A15 Nb3Pb was studied in r²SCAN (remark: doubtful: the average over energy may be far from the value at the Fermi level itself, and can even change the other way), where its density of states within about 0.4 eV of the Fermi energy equals 0.980 states/eV per atom.
The (11-20) surface of CoAg (space group R-3m) (8.0 Å film) was studied in GGA-PBEsol, where its average distance from each atom to its closest neighbor equals 2.468 angstrom, its slab thickness d between the centres of the outermost atoms equals 6.946 angstrom and its minimum interatomic distance equals 2.266 angstrom.
Within WC, a bromine-on-oxygen substitution (BrO) (2-fold site) in TiO2 (titanium dioxide) (space group Pnma) (substitution level 1/16) (remark: doubtful: it includes the strain energy of another functional's geometry) is found to have a substitution energy E_sub of 2.92 eV.
Within r²SCAN+D3(BJ), a sheet of Mo2S3Se (space group C2/m) (2 layers) is found to have an average distance from each atom to its closest neighbor of 2.420 angstrom, a thickness excluding van der Waals radii of 9.569 angstrom and a mean interlayer spacing ⟨d⟩ of 6.402 angstrom.
Within MACE-MPA-0 (machine-learned potential), tantalum vanadium carbide (TaVC2) (space group Pmm2) is found to have a cell volume per atom of 10.4 A^3/atom.
Within r²SCAN, rock-salt tin monosulfide is found to have a cell volume per atom of 24.4 A^3/atom. In the lab, it shows a volume of 24.39 Å³/atom (diffraction).
Within GGA-PBEsol, Zn2TeS (space group P-4m2) (remark: doubtful) is found to have an orientationally averaged electronic relative permittivity εr,∞ of 7.878.
Within r²SCAN, the (11-20) surface of GeSi3 (space group R3m) (7.8 Å film, hydrogen-capped) is found to have a CBM depth below vacuum of 3.38 eV.
intermetallic RuNiAl2(110) (space group P4/mmm) (4.2 Å slab) was studied in GGA-PBEsol, where its work function Φ equals 4.84 eV.
A sheet of Ge2P2Te (space group P-3m1) (2 layers) was studied in PBE+D3(BJ), where its density of states within about 0.2 eV of the Fermi energy equals 0.395 states/eV per atom.
The (100) surface plane of potassium gold sulfide (KAuS) (space group Cmcm) (9.4 Å slab) was studied in r²SCAN+D4, where its E_vac − E_VBM equals 4.43 eV.
Within GFN1-xTB (tight binding), In3GaN4 (space group P-43m) is found to have a compression modulus of 81 GPa.
TiNiGeV(100) (space group Pmn2_1) (8.4 Å slab) was studied in GGA-PBEsol (remark: doubtful), where its average distance from each atom to its closest neighbor equals 2.450 angstrom, its slab thickness d between the centres of the outermost atoms equals 6.703 angstrom and its minimum interatomic distance equals 2.351 angstrom.
InI (indium(I) iodide) (space group Cmcm) was studied in rev-vdW-DF2, where its lattice parameter a equals 4.789 angstrom, its b lattice parameter equals 12.79 angstrom and its unit-cell parameter c equals 4.835 angstrom. Experiment gives InI (Cmcm) a = 4.75, b = 12.76, c = 4.91 Å (diffraction, on the paper's own axes).
Within GGA-PBE, t-tellurium is found to have a cell volume per atom of 34.4 A^3/atom. In experiments on it, the volume is 34.00 Å³/atom (diffraction).
Within LDA, palladosilicide (palladium silicide) is found to have a lattice parameter a of 6.415 angstrom, a unit-cell parameter c of 3.424 angstrom, a crystallographic density Dx of 9.836 g/cm^3, an average distance from each atom to its closest neighbor of 2.434 angstrom and a minimum interatomic distance of 2.386 angstrom. In experiments on it, a = 6.528, c = 3.437 Å (Fe2P type) and the density is 9.59 g/cm³.